crystal; symmetry; system; theory; remark; result; experiment
indium sulfide InS; P63/mmc; two-dimensional (2D) nanosheet, 4 ML; HSE06; -; computed energy band gap 1.94 eV; bulk InS (Pnnm): band gap 1.9 eV (single crystal, 300 K, optical measurements)
Y2ScAl5N8; P1; -; GGA-PBEsol; -; volume 10.5 Å³/atom; -
H1 K1 S1; P21/m; (110) slab, t_film = 9.5 Å; HSE06; -; computed energy band gap 4.24 eV; -
gallium arsenide GaAs; -; -; GGA-PBEsol; -; unit cell dimension a 5.690 Å; a = 5.66 Å (zincblende, 298 K)
Cl1 I1 Tl2; Amm2; two-dimensional (2D) nanosheet, 3 ML; LDA; doubtful; CBM depth below vacuum 3.81 eV; -
K2Pt4Se3S3; Cm; -; GGA-PBE; doubtful; directionally averaged hole effective mass (harmonic mean) 1.514 m_e; -
C1 Ge2 Si2 Sn1; Imm2; (010) slab, t_film = 5.8 Å; GGA-PBE; doubtful: the k-mesh, or the interpolation on it, may be too coarse; density of electronic states g(E) within roughly 0.2 eV on either side of the Fermi level 0.361 states/eV per atom; -
As1 Nb2 P1; Imm2; -; PET-OMat-S (machine-learned potential); -; volume 17.0 Å³/atom; -
MgAl4; P-1; (010) surface, 18.8 Å film; GGA-PBE; doubtful: it includes the strain energy of another functional's geometry; specific surface energy 0.87 J m⁻²; -
B2 C3 Hf2 Nb4; C2; -; PET-OMat-S (machine-learned potential); -; bulk modulus 202 GPa; -
vacancy-ordered double perovskite Rb2PdCl6; -; -; r²SCAN; -; computed energy band gap 1.43 eV; -
gallium sulfide GaS; P-6m2; two-dimensional (2D) nanosheet, 2 ML; r2SCAN+D3(BJ); -; computed energy band gap 2.42 eV; GaS (2H hexagonal, P63/mmc): band gap 2.7 eV (few layers, 5 layers, spectroscopic imaging ellipsometry)
half-Heusler YNiSb; -; -; PBE+U; -; volume 21.0 Å³/atom; volume 20.96 Å³/atom (diffraction)
Föppl-structure LiO; -; neutral V_O center, O-rich case, periodic cell with 32 atoms; PBEsol+D3(BJ); -; formation energy E_f 1.16 eV; -
H1 Si3 Sn1; -; two-dimensional (2D) nanosheet; GGA-PBEsol; -; CBM depth below vacuum 3.85 eV; -
CdZnTe2; R3m; -; PBE+D3(BJ); -; volume 31.9 Å³/atom; -
As1 Au10 Sb1; R32; -; GGA-PBEsol; -; volume 17.7 Å³/atom; -
barium titanium tin oxide Ba2TiSnO6; P4/mmm; -; GGA-PBEsol; -; formation enthalpy -2.76 eV per atom; -
tungsten molybdenum nitride WMoN2; P3m1; -; WC; -; density of electronic states g(E) within roughly 0.4 eV on either side of the Fermi level 0.359 states/eV per atom; -
IrNi2Cu intermetallic; Pmmm; -; PW91; -; formation enthalpy 0.05 eV per atom; -
MgCdZn2Ge2O8; Imm2; -; MACE-MPA-0 (machine-learned potential); -; formation enthalpy -1.79 eV per atom; -
In6Ga2Se5S3; P3m1; -; PBE+D3(BJ); -; formation enthalpy -0.52 eV per atom; -
Ba2ZrSnO6; P4/mmm; neutral Zr vacancy, 40-atom cell; GGA-PBE; -; "avg. 1NN radial relaxation around the defect (+ outward, − inward) 0.127 Å; greatest distance moved by any host atom 0.172 Å"; -
Hf1 S3 Se1 Zr1; -; two-dimensional (2D) nanosheet; TPSS; doubtful: it includes the strain energy of another functional's geometry; mixing energy relative to isostructural HfZrSe4 and HfZrS4 sheets 1.824 meV atom⁻¹; -